First-principles data

tetragonal ordered CdTe0.2S0.8 in I-4 by r²SCAN+rVV10 => B_0 58 GPa
Bi4Rh3IrS4 in R3 by r2SCAN => crystallographic density D_x 10.29 g/cc, formation energy with respect to competing phases -1 meV atom⁻¹, cohesive energy E_c 4.16 eV atom⁻¹
tetragonal Ag2MgGeS4 in I-4, (101) surface plane by r²SCAN+rVV10 => specific surface energy 0.59 J m-2
orthorhombic Fe5Co in Cmmm by r2SCAN => formation enthalpy -0.09 eV atom⁻¹
monoclinic FeAl31Bi16P16 in C2 by r²SCAN+rVV10 => largest atomic magnetic moment 3.39 μB, magnetization 0.00 T, E(lowest non-FM order) − E(FM) -7 meV per magnetic atom
monoclinic InSbTe3 in P2/m, spin-paired calculation by r²SCAN+rVV10 => average volume per atom 32.1 Å³/atom
HfPdSi in Pnma, (001) surface by r2SCAN => specific surface energy 2.17 J m-2
LaNi2Si in R-3m, (10-14) surface, no spin by r2SCAN => electron work function 3.25 eV
orthorhombic AgMgGaTe3 in C222_1 by HSE06 => formation enthalpy -0.61 eV atom⁻¹
PbSnTe2 in P4/mmm by HSE06 => theoretical E_g^dir 0.35 eV, theoretical band gap including spin-orbit coupling 0.00 eV
monoclinic Zn4V2O9 in P2_1 by r²SCAN, with faces that a learned potential relaxed and DFT didn't => nanoparticle formation energy ΔE_f at a size of 5 nm, using slab models relaxed only with a machine-learned interatomic potential -1.987 eV atom⁻¹
monoclinic Sc5O6 in C2/m, (131) surface plane by r²SCAN+rVV10 => specific surface energy 1.34 J m-2
hexagonal Gd2O3 in P-3m1 by HSE06 => theoretical E_g^dir 5.85 eV [experimental value: Gd2O3 (C2/m): optical gap = 5.1 eV (roughly, at an unstated temperature, by electron energy-loss spectroscopy, on a thinned polycrystal)]
SrCaMgTeO6 in Pc, (010) surface by r2SCAN => specific surface energy 1.36 J m-2
orthorhombic Ti3GaN in Cmcm, (130) surface plane by RPBE => RPBE-calculated hydrogen adsorption energy ΔE_H* -1.04 eV
orthorhombic Rb3TaSe4 in Pnma by HSE06 => theoretical bandgap energy 3.17 eV
monoclinic LiSrGaN2 in C2/m by r2SCAN => average volume per atom 13.0 Å³/atom [experimental value: volume = 13.00 Å³/atom (diffraction)]
Mn2RhTe6 in P-31m by r²SCAN+rVV10 => magnetization M 0.00 μB per atom
La2ScGaO6 in P21/c by r2SCAN => crystallographic density D_x 6.46 g/cc, formation energy with respect to competing phases 9 meV atom⁻¹, cohesive energy E_c 6.57 eV atom⁻¹
monoclinic AgInW2O8 in P2/c by r2SCAN => ε_elec from r2SCAN 4.98
hexagonal YInO3 in P6_3cm by derived from HSE06, and from the study of doping limits (r²SCAN, against HSE06's band edges) => Fermi energy range ΔE_F between the two doping limits 3.50 eV
hexagonal ZrAuZn in P6_3/mmc, (0001) surface plane by r2SCAN (remark: on (0001), O next to Zr, H to Au and Zr) => energy barrier for H2O dissociation from the molecularly adsorbed state (r²SCAN) 0.48 eV, r2SCAN TS energy for H2O dissociation relative to the gas-phase molecule and clean surface -0.557 eV, dissociative chemisorption energy of H2O with fragments on neighbouring sites at the r²SCAN level -1.47 eV
Chevrel-phase Mo3S4 by r²SCAN+rVV10 => formation enthalpy -0.78 eV atom⁻¹
cubic Sc3AlO6 in Ia-3 by the study of doping limits (r²SCAN, against HSE06's band edges) => p-type doping limit relative to the valence band maximum 0.75 eV, n-type doping limit below the conduction band minimum -0.08 eV
hexagonal ScHf3Zr2 in P-62m, (30-31) surface plane by r2SCAN => specific surface energy 1.93 J m-2
triclinic Y3Fe4Al2 in P-1 by r2SCAN => largest atomic magnetic moment 2.70 μB, magnetization 0.00 T, unsigned degree of spin polarisation at E_F 0.00 %, E(lowest non-FM order) − E(FM) -51 meV per magnetic atom
tetragonal Ag2WS4 in I-42m by r²SCAN+rVV10 => formation enthalpy -0.34 eV atom⁻¹
Nb6PdGa in Pm-3, (111) surface by r2SCAN => non-dissociative N2 adsorption energy with the r2SCAN functional -2.31 eV
monoclinic Hf3FeSi3 in C2/m by r2SCAN => formation enthalpy -0.78 eV atom⁻¹
CuInGeS4 in I-4 by r²SCAN+rVV10 => shear modulus μ 23 GPa, modulus of elasticity in tension 59 GPa
cubic W3Cr in Fm-3m, (311) surface plane by r2SCAN => electron work function 3.96 eV
tetragonal Mg4Hg11CrS16 in I-42m by r²SCAN+rVV10 => crystallographic density D_x 6.11 g/cc, formation energy with respect to competing phases 96 meV atom⁻¹, cohesive energy E_c 2.71 eV atom⁻¹